MgZnOS (P63mc) | r²SCANh | volume per atom: 14.7 Å³ per atom
LiMnIO₆ (P312, no. 149) | r2SCAN meta-GGA | volume per atom: 11.1 Å³ per atom
SbSeI (I4₁md, no. 109) | r2SCAN meta-GGA | volume per atom: 35.5 Å³ per atom; vs expt.: SbSeI (Pnma): volume = 31.15 Å³/atom (diffraction)
Li₂CuMn₃O₈ (Cm, no. 8) | r2SCAN meta-GGA | volume per atom: 9.6 Å³ per atom
La₂MnO₂Se₂ (Ibam, no. 72) | r2SCAN meta-GGA | volume per atom: 21.5 Å³ per atom
Zr3TaC2N2 (R-3m) | r2SCAN meta-GGA | volume per atom: 12.0 Å³ per atom
Cd₂CoVO₅ (Cc, no. 9) | r2SCAN meta-GGA | volume per atom: 12.0 Å³ per atom
ZrNI (P4/nmm, no. 129) | r²SCAN+rVV10 | volume per atom: 22.0 Å³ per atom
Na₂MgI₄ (I4̄, no. 82) | r2SCAN meta-GGA | volume per atom: 43.8 Å³ per atom
RbFe(CO₃)₂ (R3̄m, no. 166) | HSE06 hybrid DFT | volume per atom: 13.0 Å³ per atom
AsOCl₃ (Pnma, no. 62) | r²SCAN+D4 | volume per atom: 25.5 Å³ per atom
HoRhCuSi₂ (I4̄m2, no. 119) | r2SCAN meta-GGA | volume per atom: 15.8 Å³ per atom
CoRuAl₂ (Fm3̄m, no. 225) | r2SCAN meta-GGA | volume per atom: 12.3 Å³ per atom
Cs₃Ag₃Bi₂ (Cmcm, no. 63) | r²SCAN+rVV10 | volume per atom: 38.5 Å³ per atom
SrCu₂ZnO₄ (I4mm, no. 107) | HSE06 hybrid DFT | volume per atom: 13.5 Å³ per atom
CaCeF6 (P42/m) | r2SCAN meta-GGA | volume per atom: 14.2 Å³ per atom